First-principles data

Task: estimate the SevenNet-0 (machine-learned potential) result for LaB6 [#221] ([001] axis strained uniaxially by +2%).
Answer: volume 10.4 Å³/atom
When unstrained LaB6 (Pm-3m) is measured, the volume is 10.26 Å³/atom (diffraction).

Q: What does PET-OMAD-S (machine-learned potential) give for VNb2N3 [#187]?
A: The volume is 10.0 Å³/atom.

Q: What does r2SCAN give for SrSi2 [#164]?
A: The volume is 23.5 Å³/atom.
When SrSi2 (P4132) is measured, the volume is 23.26 Å³/atom (diffraction).

Task: estimate the PBEsol+D3 result for Ga3P2N [#119].
Answer: volume 16.9 Å³/atom

Task: estimate the PBE result for Pt2Al3 [#164].
Answer: volume 16.3 Å³/atom

Task: estimate the LDA result for B2 ScZn [Pm-3m].
Answer: volume 17.2 Å³/atom
When it is measured, the volume is 18.80 Å³/atom (diffraction).

Q: What does EAM (force field) give for hcp Re [#194] (at 10 GPa)?
A: The volume is 14.3 Å³/atom.
In experiments on Re (P63/mmc) at ambient pressure, the volume is 14.71 Å³/atom (diffraction).

Task: estimate the LDA result for tetragonal TlInTe2.
Answer: volume 30.9 Å³/atom
Experimentally, TlInTe2 (I4/mcm) has a volume of 32.28 Å³/atom (diffraction).

Q: What does LDA give for SrFI [P4/nmm]?
A: The volume is 24.5 Å³/atom.

Task: estimate the PBE result for ordered Ga0.5Al0.5N [#166].
Answer: volume 9.1 Å³/atom

Q: What does SevenNet-l3i5 (machine-learned potential) give for cubic ScN?
A: The volume is 11.5 Å³/atom.
Experimentally, it has a volume of 11.39 Å³/atom (diffraction).

Task: estimate the r2SCAN result for AlBP2 [#115].
Answer: volume 15.9 Å³/atom